DFT results

Crystal & Symmetry & Case & experimental value & Method & Remark & Result \\
\hline
tetragonal LaIrAl3 & I4mm & - & - & DFT (PBEsol) & - & atomic volume 20 Å³ per atom \\
SrPdCuZn & R3m & - & - & DFT (PBEsol) & - & DOS within ~0.2 eV of EF 0.429 states/eV per atom; average electron speed at the Fermi level 6.613 10⁵ m/s; modulus of rigidity (Hill average) 25.88 GPa; polycrystalline Young's modulus (Hill) 67.48 GPa; second-order elastic constant C11 126.7 GPa; second-order elastic constant C12 54.26 GPa \\
tetragonal Ti2ZnGa & P4/mmm & - & - & HSE06 hybrid DFT & - & DOS within ~0.2 eV of EF 0.598 states/eV per atom; average electron speed at the Fermi level 4.589 10⁵ m/s; modulus of rigidity (Hill average) 59.78 GPa; polycrystalline Young's modulus (Hill) 153.8 GPa; second-order elastic constant C11 169.2 GPa; second-order elastic constant C12 99.54 GPa \\
cubic WRu2Zn & Fm-3m & pressure: 10 GPa & - & vdW-DF-cx & - & min. optical phonon freq. at Γ (imag. as negative) 155.9 1/cm \\
hexagonal RbZnSb & P-6m2 & - & - & r2SCAN meta-GGA & - & direction-averaged hole mass mh (harmonic mean) 0.140 m_e \\
Cd3HgSe4 & I-42m & - & - & DFT-LDA & - & heat of formation -0.4 eV per atom \\
δ1-MoN & - & shear strain of +1.5% between the [1-100] and [11-20] directions & - & SCAN+rVV10 & - & DOS within ~0.2 eV of EF 0.523 states/eV per atom; average electron speed at the Fermi level 6.601 10⁵ m/s; energy relative to the unstrained structure 1.687 meV atom⁻¹; shear component of the stress tensor 3.499 GPa \\
BaCu2 & Fd-3m & - & - & r2SCAN meta-GGA & - & heat of formation 0.2 eV per atom \\
tetragonal Cs2Sr2AsBi & P4mm & - & - & r2SCAN meta-GGA & - & relative permittivity εr (electronic contribution, averaged over directions) 5.781; isotropically averaged refractive index n(λ → ∞) 2.404 \\
cubic CaHe2HfF6 & Fm-3m & - & - & DD-RSH-CAM & - & calculated Eg (direct) 15.43 eV \\
LaYO3 & R-3 & - & - & DFT (PBEsol) & - & relative permittivity εr (electronic contribution, averaged over directions) 4.446; isotropically averaged refractive index n(λ → ∞) 2.109; signed birefringence (nε − nω) -0.044 \\
tetragonal ZrIrNiSi2 & I-4m2 & at the lattice parameters of ZrCoNiSi2 & - & HSE06 hybrid DFT & - & DOS within ~0.2 eV of EF 0.398 states/eV per atom \\
rhombohedral Sr2AuP & R3m & - & - & MS2 & - & calculated band-gap energy 0.5 eV \\
kagome-staircase Ni3V2O8 & - & - & ordered moment = 2.4 μB (single crystal, for Ni, 0.1 K, single-crystal neutron diffraction) & PBEsol+U & - & highest spin moment of any atom 1.785 μB \\
Ag5Cu & Pmmm & - & - & DFT-LDA & - & DOS within ~0.2 eV of EF 0.253 states/eV per atom \\
Cd3Sn2S3Se2 & R3m & at 2 GPa & - & r2SCAN meta-GGA & without LO-TO splitting & highest-frequency Γ mode without LO–TO splitting 253 1/cm \\
tetragonal In2S2Se & I4_1md & - & - & DFT (PBEsol) & - & ε(0) 8 \\
tetragonal AgCuHgSnTe4 & I-4 & pressure: 8 GPa & - & PET-OMAD-S (machine-learned potential) & without LO-TO splitting & highest-frequency Γ mode without LO–TO splitting 241 1/cm \\
tetragonal Ta2Hf5 & I4/mmm & - & - & DFT (PBEsol) & - & atomic volume 20 Å³ per atom \\
monoclinic BaCa4O5 & C2/m & - & - & DFT (PBEsol) & - & Debye characteristic temperature from elastic data 509.9 K \\
hexagonal Hf2TiMnAl3 & P6mm & - & - & WC & doubtful & DOS within ~0.4 eV of EF 0.737 states/eV per atom; spin polarization around the Fermi energy 17.91 %; highest spin moment of any atom 2.058 μB \\
orthorhombic MnAlF5 & Immm & (100)-plane biaxial strain: +2.4% & - & mTASK & - & net magnetization 0.7 μB/atom \\
orthorhombic La4Se3O4 & Amm2 & - & band gap = 1.89 eV (diffuse reflectance) & r2SCAN meta-GGA & - & calculated band-gap energy 1.7 eV \\
tetragonal Co5Al4Si & P4/mmm & - & - & DFT (PBEsol) & - & DOS within ~0.2 eV of EF 0.546 states/eV per atom; spin polarization around the Fermi energy 20.36 %; highest spin moment of any atom 0.462 μB \\
Heusler TiFe2Sn & - & - & - & SevenNet-l3i5 (machine-learned potential) & - & min. optical phonon freq. at Γ (imag. as negative) 107.6 1/cm \\
orthorhombic VZn3 & Cmcm & - & - & vdW-DF-cx & doubtful: it includes the strain energy of another functional's geometry & heat of formation 0.0 eV per atom \\
Al5N2P2As & Imm2 & - & - & HISS & - & calculated band-gap energy 2.2 eV \\
tetragonal FeCu2Al4 & I4/mmm & - & - & r2SCAN+rVV10 & - & heat of formation -0.2 eV per atom \\
TlHfS2Cl & P21/m & -1.5% uniaxial strain along [010] & - & DFT (PBEsol) & doubtful & relative permittivity εr (electronic contribution, averaged over directions) 7.295; isotropically averaged refractive index n(λ → ∞) 2.701 \\
CsCl-type ZnMn & - & - & Mn0.50Zn0.50 (alloy, β1, CsCl type, Pm-3m): ordered moment = 3.4 μB (for Mn, canted, total Mn moment, neutron diffraction) & HSE06 hybrid DFT & - & DOS within ~0.2 eV of EF 0.289 states/eV per atom; spin polarization around the Fermi energy -27.47 %; highest spin moment of any atom 4.287 μB \\
rhombohedral AlN & R3m & - & - & MEAM (force field) & - & relative energy vs. the wurtzite polymorph 18.39 meV atom⁻¹ \\
AuCd & Pnma & - & AuCd (trigonal, P31m): density = 14.02 g/cm³ (298 K, X-ray density, X-ray diffraction) & DFT (PBEsol) & - & volumetric mass density 14.16 g/cm³; average nearest-neighbor distance ⟨dNN⟩ 2.888 angstrom; unit-cell edge length a 5.194 angstrom; cell parameter along the b axis 4.795 angstrom; c lattice constant 5.827 angstrom; average distance from the Cd site to its 8 nearest neighbors 2.934 angstrom \\